Simulation summary

1. tetragonal ordered Ge0.75Si0.25 (P-4m2), under 2 GPa: DFT-PBEsol hole effective mass (harmonic mean over directions) 0.101 mₑ
2. tetragonal LaAu5 (P4/mmm): r²SCAN-L electronic DOS in a window of about ±0.2 eV centered on the Fermi energy 0.350 states/eV per atom
3. tetragonal Zn2InAl2 (I4/mmm): MS-B86bl electronic DOS in a window of about ±0.2 eV centered on the Fermi energy 0.260 states/eV per atom
4. cubic Na2AuCl (Fm-3m): hybrid DFT (HSE06) theoretical band gap 2.14 eV
5. orthorhombic Ga5BAs6 (Pmm2): DFT-PBEsol ΔH_f -0.20 eV/atom
6. hexagonal LaCuO2 (P63/mmc): HISS (remark: without LO-TO splitting) highest Γ-point phonon frequency 724 1/cm; vs observed: LaCuO2 (3-layer polytype, R-3m): highest zone-centre phonon 652 cm⁻¹ (powder, Raman)
7. hexagonal BaF2: optB88-vdW theoretical band gap 5.90 eV; vs observed: BaF2 (Fm-3m): band gap 10.6 eV (probably a direct gap, at 298 K, by two-photon absorption)
8. InCu2PSe4 (I-42m): vdW-DF-cx ΔH_f -0.03 eV/atom
9. Mg2Ir3Zn3 (Amm2): vdW-DF2 (remark: doubtful: this method may have relaxed the cell to another structure than the given one) ΔH_f -0.36 eV/atom
10. rhombohedral Pb2ZnSn2S5 (R-3m): DFT-PBEsol electronic DOS in a window of about ±0.2 eV centered on the Fermi energy 0.051 states/eV per atom
11. tetragonal VMo2 (I4/mmm): DFT (r2SCAN) Debye temperature Θ_D from the average sound velocity 455.7 K
12. BaZnGe (P63/mmc), +0.8% biaxial strain in the (0001) plane: rMGGAC electronic DOS in a window of about ±0.2 eV centered on the Fermi energy 0.149 states/eV per atom